Computed values

tantalum diselenide in P63/mmc was studied in PBE+D3(BJ), where its lattice constant a equals 3.425 Å, its lattice constant c equals 12.70 Å, its density equals 8.725 g/cm³, its mean distance to the nearest neighbour equals 2.596 Å, its shortest distance from Ta to its first shell of neighbours equals 2.596 Å and its longest distance from Ta to its first shell of neighbours equals 2.596 Å. In the lab, it shows a = 3.436 Å (2H (C27)) and a density of 8.669 g/cm³ (2H). Within GGA-PBE, Ru2Co2Cu3Al7 in P4mm (under an applied pressure of 3 GPa) is found to have a lattice constant a of 2.950 Å, a lattice constant c of 20.45 Å, a density of 6.524 g/cm³, a mean distance to the nearest neighbour of 2.525 Å, a shortest distance from Al to its first shell of neighbours of 2.450 Å and a longest distance from Al to its first shell of neighbours of 3.028 Å. PbTiSb2 in R3m (uniaxial strain ∥ [0001]: -2.4%) was studied in GGA-PBE, where its lattice constant a equals 4.672 Å, its lattice constant c equals 23.09 Å, its density equals 5.691 g/cm³, its mean distance to the nearest neighbour equals 2.748 Å, its shortest distance from Sb to its first shell of neighbours equals 2.607 Å and its longest distance from Sb to its first shell of neighbours equals 2.742 Å. ZrSiC2 in P63mc was studied in GGA-PBE, where its lattice constant a equals 3.314 Å, its lattice constant c equals 11.31 Å, its density equals 4.425 g/cm³ and its mean distance to the nearest neighbour equals 1.984 Å. Within PBE+U, EuZnSi2 in I41/amd is found to have a lattice constant a of 4.191 Å and a lattice constant c of 36.07 Å. HfTiN2 in C2/m (+1.6% biaxial strain in the (001) plane) was studied in r2SCAN meta-GGA, where its lattice constant a equals 10.45 Å, its lattice constant b equals 3.156 Å, its lattice constant c equals 5.358 Å, its density equals 9.709 g/cm³, its mean distance to the nearest neighbour equals 2.151 Å and its shortest distance from Ti to its first shell of neighbours equals 2.129 Å. Within r2SCAN meta-GGA, Zr3WMo2N6 in P3m1 (under an applied pressure of 20 GPa) is found to have a lattice constant a of 2.926 Å, a lattice constant c of 17.05 Å, a density of 9.637 g/cm³, a mean distance to the nearest neighbour of 2.190 Å, a shortest distance from Mo to its first shell of neighbours of 2.155 Å and a longest distance from Mo to its first shell of neighbours of 2.193 Å. Within GGA-PBEsol, PbFe2SnO6 in R3 is found to have a lattice constant a of 5.386 Å, a lattice constant c of 14.10 Å, a density of 7.504 g/cm³ and a mean distance to the nearest neighbour of 2.006 Å. Within rVV10, WSeTe in Cm is found to have a lattice constant a of 28.29 Å, a lattice constant b of 3.472 Å, a lattice constant c of 6.005 Å, a density of 8.989 g/cm³, a mean distance to the nearest neighbour of 2.639 Å and a β of the conventional cell of 102.0 °. Within GGA-PBEsol, In2GaAl2N5 in R3m is found to have a lattice constant a of 3.277 Å, a lattice constant c of 40.59 Å, a density of 5.587 g/cm³, a mean distance to the nearest neighbour of 1.944 Å, a shortest distance from Al to its first shell of neighbours of 1.863 Å and a longest distance from Al to its first shell of neighbours of 1.972 Å. chromium trioxide in Ama2 (+1.6% equibiaxial strain in (010)) was studied in PBE+D3(BJ), where its lattice constant a equals 5.841 Å, its lattice constant b equals 8.339 Å, its lattice constant c equals 4.859 Å, its density equals 2.807 g/cm³, its mean distance to the nearest neighbour equals 1.627 Å and its shortest distance from Cr to its first shell of neighbours equals 1.581 Å. Measurements on CrO3 (Ama2) find a = 5.743, b = 8.557, c = 4.789 Å (diffraction, on the paper's own axes). Measurements on unstrained CrO3 (Ama2) find a density of 2.8 g/cm³. InGaNAs in P3m1 was studied in GGA-PBEsol, where its lattice constant a equals 3.755 Å, its lattice constant c equals 18.53 Å, its density equals 6.023 g/cm³, its mean distance to the nearest neighbour equals 2.199 Å, its shortest distance from Ga to its first shell of neighbours equals 1.924 Å and its longest distance from Ga to its first shell of neighbours equals 2.438 Å. hafnium silicate in Cmmm (under an applied pressure of 5 GPa) was studied in GGA-PBEsol, where its lattice constant a equals 6.292 Å, its lattice constant b equals 6.454 Å, its lattice constant c equals 2.929 Å, its density equals 7.554 g/cm³, its mean distance to the nearest neighbour equals 1.836 Å and its mean distance from the Hf site to its 6 nearest neighbours equals 2.037 Å. Measurements on HfSiO4 (hafnon, zircon type, I41/amd) at ambient pressure find a density of 7 g/cm³. Within PBE+D3(BJ), TiSnNbS6 in P3m1 (uniaxial strain ∥ [11-20]: -2%) is found to have a lattice constant a of 3.453 Å, a lattice constant c of 17.12 Å, a density of 4.297 g/cm³, a mean distance to the nearest neighbour of 2.474 Å, a shortest distance from Sn to its first shell of neighbours of 2.516 Å and a longest distance from Sn to its first shell of neighbours of 2.533 Å. Within GGA-PBEsol, VAlO3 in R-3 (-1.5% equibiaxial strain in (0001)) is found to have a lattice constant a of 4.770 Å, a lattice constant c of 13.80 Å, a density of 4.613 g/cm³, a mean distance to the nearest neighbour of 1.869 Å, a shortest distance from V to its first shell of neighbours of 1.969 Å and a longest distance from V to its first shell of neighbours of 2.034 Å. FeZn2V2O8 in Cmce was studied in PBE+U, where its lattice constant a equals 6.207 Å, its lattice constant b equals 11.74 Å and its lattice constant c equals 8.440 Å.